Q: What does DFT-PBEsol give for orthorhombic ZnSiN2 (010) (Pna2_1, No. 33) (6.2 Å film)?
A: The ionization energy is 6.12 eV.

Q: What does DFT-PBE give for a sheet of Zr4N4Cl3Br (remark: doubtful)?
A: The ionization energy is 6.55 eV.

Q: What does DFT-PBE give for AgInTe2 (100) (P-42_1m, No. 113) (14.7 Å film)?
A: The ionization energy is 5.11 eV.

In experiments on GeSe (orthorhombic (GeS-type, Pnma)), the ionisation energy is 5.47 eV (photoemission).
Q: What does DFT-PBEsol give for rhombohedral GeSe (11-20) (R3m, No. 160) (15.7 Å film)?
A: The ionization energy is 4.79 eV.

Task: estimate the hybrid DFT (HSE06) result for a freestanding sheet of NbBiS2Se2 (Pm, No. 6) (1 layer) (remark: doubtful: the step to a band edge, which was taken from another method's bands, may not hold here).
Answer: ionization energy 5.80 eV

Q: What does DFT (LDA) give for the (110) surface of Y2Sc2InN5 (I4/mmm) (9.5 Å film)?
A: The ionization energy is 3.84 eV.

Measurements on CsI (Pm-3m) find an ionisation energy of 6.4 eV (photoemission threshold).
Task: estimate the DFT-PBEsol result for rocksalt CsI (001) (7.6 Å film).
Answer: ionization energy 5.48 eV

Task: estimate the DFT-PBEsol result for ordered GeS0.4Te0.6 (010) (Cm, No. 8) (4.0 Å film).
Answer: ionization energy 5.00 eV

Task: estimate the DFT-PBEsol result for wurtzite Si0.5Ge0.5 (10-10) (P6_3mc, No. 186) (6.8 Å film, hydrogen-capped).
Answer: ionization energy 4.45 eV

Q: What does r2SCAN+D4 give for NaHS (100) (P2_1/m, No. 11) (11.3 Å film)?
A: The ionization energy is 5.17 eV.

Task: estimate the DFT-PBE result for the (11-20) surface of LaLuO3 (P3m1) (5.6 Å film).
Answer: ionization energy 4.13 eV

Task: estimate the rVV10 result for CuLiClBr (11-20) (P3m1, No. 156) (15.5 Å film).
Answer: ionization energy 5.13 eV

Q: What does PBE+D3(BJ) give for a freestanding sheet of GaS?
A: The ionization energy is 6.26 eV.

Q: What does DFT-PBE give for CaHF (110) (F-43m, No. 216) (7.6 Å film)?
A: The ionization energy is 4.92 eV.

Task: estimate the DFT (r2SCAN) result for a (11-20) film of MgZn4S5 (about 8 Å thick (on the ordered crystal's own axes)).
Answer: ionization energy 6.45 eV

Measurements on SiO2 (amorphous) find an ionisation energy of 9.4 eV.
Task: estimate the DFT (r2SCAN) result for the (0001) facet of quartz (SiO2) (P3_221, No. 154) (14.7 Å film).
Answer: ionization energy 8.76 eV

Q: What does PBE+D3(BJ) give for a freestanding sheet of ordered GaTe0.5Se0.5 (R3m, No. 160) (3 layers) (remark: doubtful)?
A: The ionization energy is 4.45 eV.

In experiments on Sb2Se3 (orthorhombic, Pbnm setting, Pnma), the ionisation energy is 5.13 eV ((100) face, XPS valence band edge and secondary electron cut-off).
Task: estimate the HSE06@PBE result for a freestanding sheet of Sb2Se3 (Pnma, No. 62) (1 layer).
Answer: ionization energy 5.45 eV

Q: What does DFT-PBE give for the (010) surface of CaMgSi (Pnma) (4.4 Å film)?
A: The ionization energy is 1.95 eV.

Q: What does WC give for Cd2SrP2 (0001) (P-3m1, No. 164) (14.6 Å film)?
A: The ionization energy is 4.27 eV.

Q: What does HSE06@PBE give for ZnBeO2 (110) (I-42d, No. 122) (9.1 Å film)?
A: The ionization energy is 7.76 eV.

Task: estimate the DFT (r2SCAN) result for Ga2InSb3 (010) (Cm, No. 8) (13.5 Å film).
Answer: ionization energy 4.70 eV

Task: estimate the PBE+D3 result for a slab cut parallel to the (001) plane of RbF (about 11 Å thick).
Answer: ionization energy 5.53 eV

Q: What does revPBE give for GeSiN2O (100) (P2_1, No. 4) (19.3 Å film)?
A: The ionization energy is 6.62 eV.

Q: What does DFT-PBEsol give for the (010) surface of PbZrS3 (Pnma) (3.7 Å film)?
A: The ionization energy is 6.06 eV.

Task: estimate the rev-vdW-DF2 result for a freestanding sheet of Sc2Ge2S5 (P-3m1, No. 164) (2 layers).
Answer: ionization energy 6.19 eV

Task: estimate the DFT-PBEsol result for ordered Sc0.5Al0.5N (11-20) (R-3m, No. 166) (4.5 Å film).
Answer: ionization energy 3.65 eV

Task: estimate the PBE0@PBE result for a freestanding sheet of HfSSe (Cm, No. 8) (1 layer).
Answer: ionization energy 6.67 eV

Experimentally, Zn2BaP2 (I4/mmm) has an ionisation energy of 4.9 eV (powder, photoelectron yield spectroscopy).
Q: What does DFT-PBEsol give for beta-Zn2BaP2 (101) (7.6 Å film)?
A: The ionization energy is 4.61 eV.

Q: What does rVV10 give for a freestanding sheet of orthorhombic PdS2 (Pbca, No. 61) (2 layers)?
A: The ionization energy is 5.36 eV.

Q: What does HSE06@PBE give for hexagonal GeO2 (0001) (9.4 Å film)?
A: The ionization energy is 9.48 eV.

Q: What does r2SCAN+rVV10 give for a freestanding sheet of SnTiSe4 (P2_1/m, No. 11) (2 layers)?
A: The ionization energy is 5.81 eV.